Computed values

Calculations on Ta2HfSi3C6 (P3m1) with GGA-PBEsol yield a DOS near EF (about ±0.4 eV) of 0.308 states/eV per atom, a Voigt–Reuss–Hill shear modulus of 49.44 GPa, a Young's modulus (Voigt–Reuss–Hill average) of 137.0 GPa, an elastic stiffness constant C11 of 353.6 GPa, an elastic stiffness constant C12 of 113.2 GPa and an elastic stiffness constant C13 of 122.5 GPa.
With GGA-PBEsol, we obtain for LaAgCuAl3 (P-6m2) (keeping the LaAgCuZn3 lattice) a ρ0λ along c of 25.36 10⁻¹⁶ Ω m².
In the lab, MgAu3 (Cmcm) shows a volume of 16.92 Å³/atom (diffraction). Calculations on MgAu3 (I4/mmm) with r²SCAN yield a mean atomic volume of 17.3 Å^3/atom.
With LDA, we obtain for Ba2ScAuO4 (P4/mmm) a formation enthalpy of -2.83 eV atom⁻¹.
With rVV10, we obtain for HfMoSe2Te2 (P-6m2) (on the lattice of TiMoSe2Te2) (remark: without LO-TO splitting) a top zone-centre optical mode of 306 cm⁻¹.
Calculations on Au2AsPS8 (C2) with r2SCAN+D3(BJ) (remark: without LO-TO splitting) yield a top zone-centre optical mode of 550 cm⁻¹.
Calculations on Cd4As3P5 (P2) with AM05 yield a mean atomic volume of 22.7 Å^3/atom.
Calculations on ReRh2 (Cmcm) (at a pressure of 5 GPa) with r²SCAN yield a DOS near EF (about ±0.2 eV) of 0.591 states/eV per atom.
With PET-OMAD-S (machine-learned potential), we obtain for Ag2HgGeS4 (I-42m) (biaxially strained by -2% in the (001) plane) a lowest Γ-point phonon frequency excluding acoustic modes (imaginary reported as negative) of 29.00 cm⁻¹.
Calculations on Ga4AlSb5 (I-4) with GGA-PBEsol yield an orientationally averaged effective hole mass (harmonic average) of 0.050 m0, a Voigt–Reuss–Hill shear modulus of 30.92 GPa, a Young's modulus (Voigt–Reuss–Hill average) of 77.51 GPa, an elastic stiffness constant C11 of 87.62 GPa and an elastic stiffness constant C12 of 31.57 GPa.
As measured, Si0.5Ge0.5 (alloy, amorphous) has an optical gap of 1.45 eV (film, hydrogenated a-Si,Ge:H, about 50 at.% Ge, glow discharge, Tauc plot). Calculations on zinc-blende SiGe (F-43m) (at 4.5 GPa) with r²SCAN yield a computed electronic band gap of 0.70 eV.
Calculations on lithium indium telluride (P3m1) with r²SCAN yield a mean atomic volume of 30.0 Å^3/atom.
With PET-MAD-S 1.6 (machine-learned potential), we obtain for ZrPdSn (F-43m) (-1% biaxial strain in the (111) plane) a lowest Γ-point phonon frequency excluding acoustic modes (imaginary reported as negative) of 175.9 cm⁻¹.
Experimentally, unstrained HfO2 (P21/c) has a highest zone-centre phonon of 773 cm⁻¹ (Raman scattering). With GGA-PBEsol, we obtain for cotunnite hafnium oxide (biaxially strained by +1.2% in the (001) plane) (remark: without LO-TO splitting) a top zone-centre optical mode of 684 cm⁻¹.
Calculations on Sr2CuO4 (I4/mmm) (at a pressure of 8 GPa) with PET-MAD-S 1.6 (machine-learned potential) yield a lowest Γ-point phonon frequency excluding acoustic modes (imaginary reported as negative) of 142.3 cm⁻¹.
With SevenNet-0 (machine-learned potential), we obtain for HfGe5N8 (F-43m) a polycrystalline shear wave velocity of 3.350 km/s and a θD from elastic constants of 505.5 K.
With HSE06, we obtain for Al2B5N6P (R3m) a mean atomic volume of 7.9 Å^3/atom.
Calculations on calcium-intercalated graphite (CaC6) with HSEsol yield a DOS near EF (about ±0.2 eV) of 0.173 states/eV per atom.
Calculations on δ-AuSn (P63/mmc) (+0.5% uniaxial strain along [11-20]) with LDA yield a DOS near EF (about ±0.2 eV) of 0.329 states/eV per atom and an average Fermi velocity of 11.40 10⁵ m/s.
Calculations on TaNb2WP4 (Pmm2) with r²SCAN yield a unit-cell edge length a of 3.301 angstrom, a lattice parameter b of 3.320 angstrom, a unit-cell parameter c of 11.30 angstrom, a mass density of 9.046 g cm⁻³ and an average nearest-neighbor distance ⟨dNN⟩ of 2.508 angstrom.
Calculations on LiMgZrAu (F-43m) with PET-OMAD-S+D3(BJ) (machine-learned potential) (remark: without LO-TO splitting) yield a top zone-centre optical mode of 380 cm⁻¹.
Measurements on unstrained CaSnO3 (R-3) find a band gap of 4.4 eV (powder, optical absorption). With CAM-B3LYP, we obtain for calcium stannate (R-3) (uniaxial strain ε = -2% along [11-20]) a computed electronic band gap of 8.02 eV.
Calculations on Ga6P3As2Sb (Pmm2) with PET-MAD-S 1.6 (machine-learned potential) (remark: without LO-TO splitting) yield a top zone-centre optical mode of 366 cm⁻¹.
With MACE-MPA-0 (machine-learned potential), we obtain for Ba4AuGa (P4/mmm) (remark: without LO-TO splitting) a top zone-centre optical mode of 107 cm⁻¹.